Calculated properties

r2SCAN gives rhombohedral MoSeTe (R3m) a theoretical band gap E_g of 0.7 eV.
RPBE predicts that the (110) facet of orthorhombic Cs2SnBr2I4 (Imm2) (20.6 Å film) has a theoretical band gap E_g of 0.6 eV. Measurements on Cs2SnBr2I4 (alloy, Fm-3m) find an optical gap of 1.4 eV (film, UV-vis-NIR absorption edge).